First-principles data

* Na2LaScSeS3 in Pm, #6, +1% biaxial strain in the (010) plane: DFT-r2SCAN static dielectric constant ε0 18
* SrGe2Te3 in P-3m1, #164: SCAN atomic volume 30 Å³/atom
* Sc2Al3 in P4/m: DFT-HSE06 (remark: without LO-TO splitting) top zone-centre optical mode 309 cm^-1
* Ca3LaAl8 in P3m1, #156: DFT-r2SCAN computed bandgap energy 0.0 eV
* Hf2Ru6C in Fm-3m, #225: vdW-DF-cx (remark: doubtful: it includes the strain energy of another functional's geometry) enthalpy of formation -0.4 eV per atom
* BaLaCuSe4 in I4mm, #107: DFT-PBEsol enthalpy of formation -1.4 eV per atom
* KHSe in I4mm: DFT (LDA) atomic volume 25 Å³/atom
* Sc2SnSb in R-3m, on the lattice of Sc2SnAs: DFT-PBEsol density of electronic states g(E) within roughly 0.2 eV on either side of the Fermi level 0.335 states/eV per atom, mean Fermi speed 6.122 10⁵ m/s
* Ag2HgGeTe4 in I-4, -1.5% biaxial strain in the (001) plane: DFT-PBEsol energy difference ΔE with respect to the unstrained lattice 1.785 meV/atom, mean in-plane stress σ∥ (positive = tensile) -0.629 GPa
* YAlSi in P4/nmm, #129: N12 atomic volume 19 Å³/atom; vs observed: YAlSi (Cmcm): volume = 19.57 Å³/atom (diffraction)
* BaGeP2 in I-42d: evGW0@r2SCAN computed lowest direct bandgap 1.447 eV
* AgGaSeTe in Cc, #9, at 3 GPa: DFT-PBEsol minimum optical phonon frequency ω_min at the Γ point (imaginary modes negative) 16.62 cm^-1
* LiYTe2 in I4_1/amd, #141: DFT-PBEsol atomic volume 28 Å³/atom
* Ga3B2Sb5 in Imm2: DFT-r2SCAN minimum optical phonon frequency ω_min at the Γ point (imaginary modes negative) 52.20 cm^-1, κl,avg (300 K) 26.50 W/mK, lattice thermal conductivity (κxx + κyy + κzz)/3 at 300 K with one isotope per element 27.19 W/mK
* Ca2Rh3Pt2B4 in Fmmm, #69: r2SCAN+rVV10 enthalpy of formation -0.6 eV per atom
* B2 CoGa, +3% biaxial strain in the (111) plane, other dimensions held: DFT-r2SCAN minimum optical phonon frequency ω_min at the Γ point (imaginary modes negative) 201.0 cm^-1
* PbCl2 in P2_1/m, #11, +1% biaxial strain in the (100) plane: vdW-DF2 (remark: without LO-TO splitting) top zone-centre optical mode 182 cm^-1
* YWN3 in R3c, #161: WC computed bandgap energy 1.6 eV
* TiMoP2 in P-3m1, #164: DFT-r2SCAN density of electronic states g(E) within roughly 0.2 eV on either side of the Fermi level 0.459 states/eV per atom, mean Fermi speed 3.197 10⁵ m/s, free-carrier plasma energy averaged over all directions 3.383 eV, Drude plasma frequency for light polarized in the basal plane 3.557 eV, Drude ħω_p (c-axis component) 3.005 eV, orientationally averaged ρλ figure of merit 17.00 10⁻¹⁶ Ω m²
* BaMgAg2Al in I-4m2: DFT-PBEsol intrinsic resistivity at 300 K 19 μΩ·cm
* Ti2HfGa5 in I4mm, #107: PET-OMat-S (machine-learned potential) minimum optical phonon frequency ω_min at the Γ point (imaginary modes negative) 59.77 cm^-1
* Y3In in P4/mmm: DFT-HSE06 computed bandgap energy 0.0 eV
* davemaoite (CaSiO3) in Pm-3m, #221, +2% uniaxial strain along [001], other dimensions held: DFT-HSE06 computed bandgap energy 5.5 eV
* Pb3TeSe8 in R-3m, #166: rVV10 (remark: doubtful: the cell is unstable against strain in DFT) single-crystal elastic constant C11 58.68 GPa, single-crystal elastic constant C12 33.18 GPa, single-crystal elastic constant C13 32.20 GPa, single-crystal elastic constant C33 80.24 GPa, single-crystal elastic constant C44 -17.63 GPa
* Mo2Si3C5 in R3m, #160, +1% biaxial strain in the (0001) plane: DFT-HSE06 density of electronic states g(E) within roughly 0.2 eV on either side of the Fermi level 0.255 states/eV per atom, energy difference ΔE with respect to the unstrained lattice 3.118 meV/atom, mean in-plane stress σ∥ (positive = tensile) 4.537 GPa
* CdS in Cmc2_1, #36: HSEsol computed bandgap energy 2.1 eV; vs observed: CdS (phase not stated): band gap = 2.4 eV (bulk macrocrystals)
* CsRbLiInH6 in P3m1, #156, -1.6% biaxial strain in the (0001) plane: DFT-r2SCAN relative change in the (0001) interplanar spacing 0.080 %
* BaCdCu2P2 in P-3m1, #164: PET-OMat-S (machine-learned potential) enthalpy of formation -0.4 eV per atom
* Ba2IrH5 in I4mm, #107: MACE-MPA-0 (machine-learned potential) single-crystal elastic constant C44 16.12 GPa, Poisson's ratio (Voigt–Reuss–Hill average) 0.289, vL (polycrystal) 3.158 km/s, transverse elastic wave velocity in the polycrystal 1.721 km/s, ΘD (elastic) 223.0 K
* RhAl4 in R-3m: SevenNet-l3i5 (machine-learned potential) enthalpy of formation -0.3 eV per atom
* PdPt3Ag2S6 in C2/m, #12: LMBJ computed bandgap energy 1.0 eV
* CaPdO3 in P6_3mc, #186: DFT-HSE06 (remark: doubtful) electron band mass 2.80 m_e